DFT results

cubic Sr4Ga6O12S in I-43m, lattice parameters set to Sr4Al6O12S values
functional: HSE06
theoretical Eg (direct): 4.202 eV

tetragonal LuBiO4 in I41/a
functional: DSH+SOC
theoretical Eg (direct): 3.406 eV

monoclinic In3GaPAs3 in Cm, (001) plane strained biaxially by +2%, remaining dimensions unchanged
functional: r2SCAN
remark: doubtful: the gap is so narrow that the bands may be crossed or inverted
theoretical Eg (direct): 0.091 eV

rhombohedral double perovskite Ba2BiTaO6, under 6 GPa pressure
functional: HSE06
theoretical Eg (direct): 3.501 eV
median of the optical transition energies: 8.903 eV
experiment: Ba2BiTaO6 (R-3): band gap 3.2 eV (film, 40 nm, optical absorption)

Cs2InCl5 in P4/mmm
functional: DD-RSH-CAM
theoretical Eg (direct): 6.644 eV

monoclinic ZnInGaSe2Te2 in C2
functional: HSE03
theoretical Eg (direct): 1.552 eV
hole effective mass (harmonic mean over directions): 0.248 mₑ

LaBiO4 in C2/c, -1% uniaxial strain along [010]
functional: HSE06
theoretical Eg (direct): 2.666 eV
E_strained − E_unstrained: 0.741 meV per atom
uniaxial stress σ (positive in tension): -1.281 GPa

Al6C3N2 in R-3m, at 6 GPa
functional: HSE06
theoretical Eg (direct): 1.084 eV

monoclinic Li4SiGeS6 in Cm, ε_biax = -1.5% in the (001) plane
functional: HSE06
theoretical Eg (direct): 2.396 eV
E_strained − E_unstrained: 2.361 meV per atom
mean in-plane stress σ∥ (positive = tensile): -1.210 GPa

HfTi7O16 in P1, +2% uniaxial strain along [001]
functional: GW (G0W0@r2SCAN)
theoretical Eg (direct): 3.911 eV

GaAl3N2As2 in Cm
functional: HSE06
remark: doubtful
theoretical Eg (direct): 0.646 eV

Lu2Ge2O5 in P-3m1, on the lattice of Sc2Ge2O5
functional: rev-vdW-DF2
theoretical Eg (direct): 1.015 eV

tetragonal Al7PSb6 in I-4m2
functional: HSE06
theoretical Eg (direct): 1.444 eV

Ga6AlPSb6 in Imm2, -3% biaxial strain in the (001) plane
functional: r2SCAN+rVV10
theoretical Eg (direct): 0.777 eV

monoclinic Zn6SnS3Se4 in Cm
functional: HSE06
theoretical Eg (direct): 2.880 eV

monoclinic AuCl3 in P21/c, ε_biax = +1.5% in the (001) plane
functional: evGW0@r2SCAN
theoretical Eg (direct): 3.715 eV
median of the optical transition energies: 8.649 eV

YAP (YAlO3), ε_biax = +1% in the (100) plane
functional: r2SCAN
theoretical Eg (direct): 6.160 eV

monoclinic SnHf2SSe5 in Cm
functional: MS-PBEl
theoretical Eg (direct): 1.240 eV

CaAg2S2 in P-3m1, at 10 GPa
functional: HSE03
theoretical Eg (direct): 1.862 eV
hole effective mass (harmonic mean over directions): 0.458 mₑ
median of the optical transition energies: 6.404 eV

monoclinic Mg3Nb2Se8 in C2/m
functional: r2SCAN-L
theoretical Eg (direct): 1.560 eV

monoclinic C7H13ClN2O5 in P21/c, [001], [010] shear strain component = +3.6%
functional: HSE06+D3(BJ)
theoretical Eg (direct): 6.342 eV
shearing stress (τ): 0.121 GPa

tetragonal Al2SnS in I-42d
functional: DD-r2SCANH
theoretical Eg (direct): 1.949 eV

GaBr2 in C2/m
functional: evGW0@PBEsol
theoretical Eg (direct): 4.480 eV
median of the optical transition energies: 9.024 eV

rhombohedral Be2Hg3SSe4 in R3m
functional: HSE12s
theoretical Eg (direct): 0.795 eV